DFT results

Task: estimate the PET-OMat-S+D3(BJ) (machine-learned potential) result for Al5BN6 in P31m (+1% uniaxial strain along [0001]).
Answer: volume per atom 9.6 Å³ per atom

Q: What does MACE-MPA-0 (machine-learned potential) give for Li2HgTe2 in I4/mmm?
A: The volume per atom is 30.9 Å³ per atom.

Task: estimate the SevenNet-l3i5 (machine-learned potential) result for Pt4Si5Ge3 in P-43m, No. 215.
Answer: volume per atom 16.8 Å³ per atom

Task: estimate the PBEsol+D3(BJ) result for CaZnGe in P6_3mc, No. 186 (at 0.5 GPa).
Answer: volume per atom 18.9 Å³ per atom

Q: What does GAM give for CaS3 in Aea2, No. 41?
A: The volume per atom is 23.6 Å³ per atom.

Q: What does PET-MAD-S 1.6+D3(BJ) (machine-learned potential) give for Be4Te3Se in Amm2, No. 38 (+2% biaxial strain in the (010) plane)?
A: The volume per atom is 22.3 Å³ per atom.

Q: What does PET-OMat-S+D3(BJ) (machine-learned potential) give for Ga5Al3TeSe7 in P3m1, No. 156?
A: The volume per atom is 25.2 Å³ per atom.

Task: estimate the LAK result for K2Sb2SSe3 in P1, No. 1.
Answer: volume per atom 33.1 Å³ per atom

Task: estimate the DFT (PBEsol) result for MnGaAl in P42/mmc.
Answer: volume per atom 15.4 Å³ per atom

Task: estimate the r2SCAN meta-GGA result for BaCa3Ag4Sn4 in C2, No. 5.
Answer: volume per atom 26.1 Å³ per atom

Q: What does r2SCAN meta-GGA give for Hg2GePbBi4 in I-4, No. 82?
A: The volume per atom is 37.5 Å³ per atom.

Q: What does HSE06 hybrid DFT give for Fe3MgSn2 in P6/mmm (remark: doubtful)?
A: The volume per atom is 19.1 Å³ per atom.

Task: estimate the HSE06+D3(BJ) result for PtTe in R-3m, No. 166 (+0.8% biaxial strain in the (0001) plane).
Answer: volume per atom 21.4 Å³ per atom
Experiment gives unstrained PtTe (R-3m) a volume of 22.65 Å³/atom (diffraction).

Task: estimate the MACE-MPA-0 (machine-learned potential) result for AlB4P3As2 in R3m (at 6 GPa).
Answer: volume per atom 13.4 Å³ per atom

Task: estimate the r2SCAN meta-GGA result for Rb2AuH5 in I4mm, No. 107 (+1.2% biaxial strain in the (001) plane).
Answer: volume per atom 20.1 Å³ per atom

Task: estimate the r2SCAN+SOC result for V4W in R-3m (at 12 GPa).
Answer: volume per atom 13.1 Å³ per atom

Task: estimate the DFT-LDA result for YScAg4 in C2/m (+1% biaxial strain in the (010) plane).
Answer: volume per atom 18.7 Å³ per atom

Q: What does PET-OMAD-S (machine-learned potential) give for Ga3N2As in P3m1?
A: The volume per atom is 14.6 Å³ per atom.

Task: estimate the DFT (PBEsol) result for Mg5CdS6 in Cm.
Answer: volume per atom 22.9 Å³ per atom

Task: estimate the DFT (PBEsol) result for MgZn4S3Te2 in R3m, No. 160.
Answer: volume per atom 23.3 Å³ per atom

Task: estimate the LC-ωPBE result for Sr4In6O12Te in I-43m, No. 217.
Answer: volume per atom 23.1 Å³ per atom

Q: What does WC give for WRu2Ge in P4/mmm, No. 123?
A: The volume per atom is 14.1 Å³ per atom.

Task: estimate the MACE-MPA-0 (machine-learned potential) result for Sr2LaRu3O9 in P-3m1.
Answer: volume per atom 12.7 Å³ per atom

Q: What does r2SCAN+rVV10 give for YAl3N4 in I-42m, No. 121?
A: The volume per atom is 12.0 Å³ per atom.

Task: estimate the PET-MAD-S 1.6 (machine-learned potential) result for Ba2CuPdSn6 in Amm2, No. 38.
Answer: volume per atom 27.1 Å³ per atom

Task: estimate the PET-OMat-S (machine-learned potential) result for Zr2MoAu in Fm-3m (+1% biaxial strain in the (001) plane).
Answer: volume per atom 19.3 Å³ per atom

Q: What does r2SCAN meta-GGA give for ScGe2InSeS4 in Cm, No. 8?
A: The volume per atom is 22.3 Å³ per atom.

Task: estimate the GAM result for IrPdCuAl in F-43m, No. 216 (+1% uniaxial strain along [110]).
Answer: volume per atom 13.9 Å³ per atom

Q: What does DFT (PBEsol) give for Ti3Cu4Sn2 in P-62m, No. 189?
A: The volume per atom is 15.6 Å³ per atom.

Q: What does HSE06 hybrid DFT give for CaPd2Zn2 in Fmmm, No. 69?
A: The volume per atom is 19.1 Å³ per atom.

Task: estimate the MACE-MPA-0 (machine-learned potential) result for LaNi3Ag2 in Cmmm, No. 65.
Answer: volume per atom 17.3 Å³ per atom

Q: What does SevenNet-l3i5 (machine-learned potential) give for Pt3Ag in P4/mmm, No. 123?
A: The volume per atom is 16.2 Å³ per atom.
Measurements on Pt3Ag (Pm-3m) find a volume of 14.83 Å³/atom (diffraction).